Computed values

Calculations on Pt7Ni (Fm-3m) (+1% biaxial strain in the (001) plane) with DFT (PBEsol) yield a DOS within ~0.2 eV of EF of 1.682 states/eV per atom, a spin polarization near the Fermi level of -25.72 %, a highest spin magnetic moment among all atomic sites of 0.910 μB, a ΔE vs. the undeformed cell of 2.582 meV atom⁻¹ and an average in-plane stress (σxx + σyy)/2 (tensile > 0) of 2.717 GPa.
With GW (G₀W₀@r2SCAN), we obtain for GaAlRb2SiGe (No. 8) a calculated band-gap energy of 0.37 eV.
Calculations on Y3LaO6 (No. 8) with r2SCAN+rVV10 yield an average volume per atom of 14.1 Å3/atom.
Calculations on MgO (magnesium monoxide) (uniaxially strained by -2% along [001]) with DFT (PBEsol) yield an average volume per atom of 9.3 Å3/atom. In experiments on unstrained MgO (Fm-3m), the volume is 9.34 Å³/atom (296 K, diffraction).
With DD-r2SCANH, we obtain for GaN (gallium mononitride) ((10-10) in-plane biaxial strain of +1%) a calculated band-gap energy of 3.34 eV. In experiments on unstrained GaN (P63mc), the band gap is 3.4 eV (bulk).
Calculations on vacancy-ordered double perovskite rubidium hexachlorostannate(IV) (No. 225) with vdW-DF-cx yield a calculated Eg^dir of 2.494 eV. Measurements on it find an optical gap of 4.42 eV (powder, diffuse reflectance).
With DFT (PBEsol), we obtain for Ga3InP3Sb (No. 6) an average volume per atom of 23.4 Å3/atom.
With DFT-LDA, we obtain for GaHf4Ge (No. 97) a DOS within ~0.4 eV of EF of 0.787 states/eV per atom.